Calculated properties

When rhombohedral ScGaO₃ (R3̄) is calculated with r2SCAN meta-GGA (remark: without LO-TO splitting), the highest zone-center phonon is 678 cm⁻¹. We ran r2SCAN meta-GGA on monoclinic Cd₃In₂GaP₃Se₃ (Cm) ((010) plane strained biaxially by +1.6%, remaining dimensions unchanged) (remark: without LO-TO splitting) and found that its highest zone-center phonon is 331 cm⁻¹. We ran MACE-MPA-0 (machine-learned potential) on Sc3Ru3Ge2Si (P-62m) (remark: without LO-TO splitting) and found that its highest zone-center phonon is 372 cm⁻¹. We ran DFT (PBEsol) on InCdGaF6 (P312) (+2.4% biaxial strain in the (0001) plane) (remark: without LO-TO splitting) and found that its highest zone-center phonon is 475 cm⁻¹. When orthorhombic InGa₂NAs₂ (Imm2) (under +2.25% shear between [100] and [001]) is calculated with r2SCAN meta-GGA (remark: without LO-TO splitting), the highest zone-center phonon is 444 cm⁻¹. We ran EAM (force field) on Au3CuAg2 (C2/m) (remark: without LO-TO splitting) and found that its highest zone-center phonon is 167 cm⁻¹. We ran r2SCAN meta-GGA on hexagonal ZnO (P6₃mc) (ε_biax = +1% in the (112̄0) plane) (remark: without LO-TO splitting) and found that its highest zone-center phonon is 559 cm⁻¹. When cubic VNi₃Se₄ (P4̄3m) is calculated with r2SCAN meta-GGA (remark: without LO-TO splitting), the highest zone-center phonon is 349 cm⁻¹. When rhombohedral Ga₃Al₄P₃As₄ (R3m) is calculated with DFT (PBEsol) (remark: without LO-TO splitting), the highest zone-center phonon is 441 cm⁻¹. When orthorhombic SiC (Imm2) (under 4 GPa) is calculated with GFN1-xTB (tight binding) (remark: without LO-TO splitting), the highest zone-center phonon is 856 cm⁻¹. Experiment gives SiC (3C (zinc blende), F-43m) at ambient pressure a highest zone-centre phonon of 797.5 cm⁻¹ (292 K, FTIR reflectance). We ran HSE06 hybrid DFT on tetragonal MgY₂ScP (P4/mmm) (remark: without LO-TO splitting) and found that its highest zone-center phonon is 458 cm⁻¹. When orthorhombic BaMg₂O₃ (Immm) is calculated with DFT (PBEsol) (remark: without LO-TO splitting), the highest zone-center phonon is 514 cm⁻¹. When orthorhombic BaPb₂S₃ (Immm) is calculated with DFT (PBEsol) (remark: without LO-TO splitting), the highest zone-center phonon is 223 cm⁻¹. When cubic GeF₄ (I4̄3m) (under 3 GPa) is calculated with HSE06+D3 (remark: without LO-TO splitting), the highest zone-center phonon is 764 cm⁻¹. We ran DFT-LDA on rhombohedral SrCdNBr (R3̄m) (remark: without LO-TO splitting) and found that its highest zone-center phonon is 442 cm⁻¹. We ran SevenNet-0 (machine-learned potential) on C49 TiSi₂ (ε_biax = +2% in the (100) plane) (remark: without LO-TO splitting) and found that its highest zone-center phonon is 334 cm⁻¹. When trigonal Ge₃Sn₃S₄Se₂ (P3m1) is calculated with DFT (PBEsol) (remark: without LO-TO splitting), the highest zone-center phonon is 243 cm⁻¹. We ran PET-MAD-S 1.6 (machine-learned potential) on tetragonal Mo₃PtGeSi₃ (P4mm) (remark: without LO-TO splitting) and found that its highest zone-center phonon is 334 cm⁻¹. When Cd3HgSe4 (R3m) (on the lattice of Cd3HgS4) is calculated with Stillinger-Weber (force field) (remark: without LO-TO splitting), the highest zone-center phonon is 282 cm⁻¹. When tetragonal InP₂O₄Br (P4/mmm) is calculated with MACE-MPA-0 (machine-learned potential) (remark: without LO-TO splitting), the highest zone-center phonon is 484 cm⁻¹. We ran GFN1-xTB (tight binding) on Al4NP3 (Amm2) (remark: without LO-TO splitting) and found that its highest zone-center phonon is 434 cm⁻¹. When CdS (R3m) is calculated with DFT (PBEsol) (remark: without LO-TO splitting), the highest zone-center phonon is 294 cm⁻¹. Experimentally, CdS (F-43m) has a highest zone-centre phonon of 246 cm⁻¹ (film, 4.1 nm, 100 K, in situ resonant Raman). When MoPtAl2 (P4/mmm) is calculated with HSE06 hybrid DFT (remark: doubtful: differences from other cells or methods may come from unequal k-meshes, smearings or other settings; without LO-TO splitting), the highest zone-center phonon is 345 cm⁻¹. We ran DFT (PBEsol) on Hg2Cd3S4Se (R3m) (+3% biaxial strain in the (0001) plane, other dimensions held) (remark: without LO-TO splitting) and found that its highest zone-center phonon is 268 cm⁻¹. We ran r2SCAN meta-GGA on CsCdTlF4 (I4mm) (on the lattice of CsMgTlF4) (remark: without LO-TO splitting) and found that its highest zone-center phonon is 623 cm⁻¹. We ran N12 on rhombohedral AuTaO₃ (R3̄c) (remark: without LO-TO splitting) and found that its highest zone-center phonon is 884 cm⁻¹. When tetragonal VPt (P4/mmm) ((100) plane strained biaxially by +4.5%, remaining dimensions unchanged) is calculated with MEAM (force field) (remark: without LO-TO splitting), the highest zone-center phonon is 420 cm⁻¹. We ran r2SCAN meta-GGA on tetragonal Sn₃Ge₂C (I4̄m2) (-2% strain applied along the [001] axis) (remark: without LO-TO splitting) and found that its highest zone-center phonon is 443 cm⁻¹. We ran DFT (PBEsol) on tetragonal NaCuHgSnSe₄ (I4̄) (ε_biax = -2.4% in the (110) plane) (remark: without LO-TO splitting) and found that its highest zone-center phonon is 238 cm⁻¹. We ran r²SCAN+D3(BJ) on rhombohedral Lu₂N (R3̄m) (remark: without LO-TO splitting) and found that its highest zone-center phonon is 411 cm⁻¹. When rhombohedral Sc₄Au₃Tl (R3̄m) (under 3 GPa) is calculated with r2SCAN meta-GGA (remark: without LO-TO splitting), the highest zone-center phonon is 218 cm⁻¹. We ran MACE-MPA-0 (machine-learned potential) on tetragonal ZrCu₂Ga₂ (I4/mmm) (remark: without LO-TO splitting) and found that its highest zone-center phonon is 257 cm⁻¹.